According to DFT (PBEsol), HfZr3Ru2N6 (P-3m1) has a density of states N(E) averaged over approximately EF ± 0.4 eV of 0.480 states/eV per atom.

At the r²SCAN+rVV10 level, cubic Ag2CoAl (Fm-3m) (remark: doubtful: it includes the strain energy of another functional's geometry) shows a heat of formation of 0.24 eV atom⁻¹.

According to DFT (PBE), orthorhombic cesium lead bromide (Pnma) has a calculated Eg (direct) of 2.973 eV.

According to MACE-MPA-0+D3(BJ) (machine-learned potential), rhombohedral KGdSeTe (R3m) (remark: without LO-TO splitting) has a highest-frequency Γ mode without LO–TO splitting of 156 cm⁻¹.

At the DFT (PBEsol) level, cubic Ge3TiO8 (P-43m) (remark: doubtful) shows a hole effective mass (harmonic mean over directions) of 3.746 m_0.

At the DFT (PBEsol) level, monoclinic PtNi3SiGe3 (Pm) shows a shortest bond length from Ge to its first coordination sphere of 2.304 angstrom and a maximum first-shell Ge–neighbour separation r_max of 2.805 angstrom.

At the PET-MAD-S 1.6 (machine-learned potential) level, PtPb4 (Ccce) (remark: without LO-TO splitting) shows a highest-frequency Γ mode without LO–TO splitting of 107 cm⁻¹.

According to DFT-LDA, orthorhombic BaSnHf2O6 (Pmm2) has a volume per atom of 13.8 Å³ per atom.

According to DFT-LDA, InGa2AlSb4 (Pmm2) has a calculated Eg (direct) of 0.200 eV.

At the DFT (PBEsol) level, hexagonal La2O3 (P-3m1) (-1.6% biaxial strain in the (0001) plane) (remark: doubtful) shows a hole effective mass (harmonic mean over directions) of 1.311 m_0.

At the PW91 level, trigonal Hf5TiC2N4 (P-3m1) shows a density of states N(E) averaged over approximately EF ± 0.4 eV of 0.269 states/eV per atom.

At the BLYP+U level, infinite-layer CaCoO2 (P4/mmm) (-0.8% [100] uniaxial strain) shows a total density of states (TDOS) at EF of 0.291 states/eV per atom, a mean magnitude of the group velocity on the Fermi surface of 4.090 10⁵ m/s, a spin polarisation in the vicinity of the Fermi level of -64.46 % and a maximum atom-resolved spin moment of 2.381 μB.

According to PET-OMat-S (machine-learned potential), trigonal Al2AsSb (P3m1) (under biaxial strain of -1% in the (0001) plane) has a minimum optical phonon frequency ω_min at the Γ point (imaginary modes negative) of 56.02 cm⁻¹.

At the MACE-MPA-0 (machine-learned potential) level, trigonal SnSiO4 (P321) (remark: without LO-TO splitting) shows a highest-frequency Γ mode without LO–TO splitting of 1126 cm⁻¹.

At the DFT (PBEsol) level, L11 CoPt (R-3m) (-4.5% uniaxial strain along [0001]) shows a magnetic moment of 1.06 μB/atom. Experiment gives unstrained CoPt (L1_0, P4/mmm) a saturation moment per atom of 0.95 μB (sample only partially ordered, neutron diffraction).

According to rigid-ion Morse (force field), SnSi2O6 (C2) (+2.4% biaxial strain in the (100) plane) (remark: doubtful: it relaxed to a cell whose proportions differ from the given one's by over 8%) has a volume per atom of 15.4 Å³ per atom.

According to DFT (PBEsol), orthorhombic PbGe9 (Imm2) has a crystallographic density Dx of 5.840 g/cm³, an average nearest-neighbor distance of 2.486 angstrom, an a-axis length of 4.094 angstrom, a b-axis length of 20.54 angstrom, a c-axis lattice parameter of 5.822 angstrom and an avg. NN distance at the Pb site (4 neighbors) of 2.679 angstrom.

According to DFT (PBEsol), monoclinic In3PAsSb (Cm) (under biaxial strain of +1.2% in the (100) plane) has a calculated energy band gap of 0.00 eV.

At the MACE-MPA-0 (machine-learned potential) level, orthorhombic MoAl (Cmmm) shows a volume per atom of 15.3 Å³ per atom.

According to DFT (PBE), trigonal AuInO2 (P3m1) has a volume per atom of 17.8 Å³ per atom.

At the PBE+U level, orthorhombic EuZnF4 (Cmcm) shows a volume per atom of 15.1 Å³ per atom.

At the DFT (PBEsol) level, δ′-niobium nitride shows a volume per atom of 10.4 Å³ per atom. As measured, NbN (P63/mmc) has a volume of 10.55 Å³/atom (diffraction).

At the r2SCAN meta-GGA level, orthorhombic ScInAlN3 (Imm2) (remark: doubtful: it includes the strain energy of another functional's geometry) shows a heat of formation of -1.07 eV atom⁻¹.

According to PW91, monoclinic GaAlAsSb (C2/m) has a volume per atom of 21.9 Å³ per atom.

According to HSE06@PBE, LiNbO3 (Pna21) has a calculated energy band gap of 5.13 eV. When LiNbO3 (R3c) is measured, the optical gap is 3.8 eV (optical absorption).

At the r2SCAN meta-GGA level, tetragonal TiWN2 (P4/mmm) shows a density of states N(E) averaged over approximately EF ± 0.2 eV of 0.490 states/eV per atom.

According to DFT (PBEsol), tetragonal PrNi2B2C (I4/mmm) has a density of states N(E) averaged over approximately EF ± 0.2 eV of 1.668 states/eV per atom, a spin polarisation in the vicinity of the Fermi level of 72.45 % and a maximum atom-resolved spin moment of 1.724 μB.

At the DFT (PBE) level, orthorhombic Mn3Ru2Ge3 (Cmcm) shows a magnetic moment of 0.00 μB/atom.

At the DFT-LDA level, hexagonal SiGe (P63/mmc) shows a longitudinal acoustic velocity (polycrystalline average) of 5.114 km/s, an aggregate shear-wave velocity VS of 2.566 km/s and an elastic Debye temperature θD of 331.6 K.

According to DFT-LDA, trigonal Sc3TeSe2 (P-3m1) has a calculated energy band gap of 0.00 eV.

According to MACE-MPA-0 (machine-learned potential), hexagonal HgBiO2 (P63/mmc) (P = 6 GPa) has a volume per atom of 18.5 Å³ per atom.

According to DFT (PBE), tetragonal Sr2HfPbO6 (P4/mmm) has an electron effective mass m* of 0.18 m_0.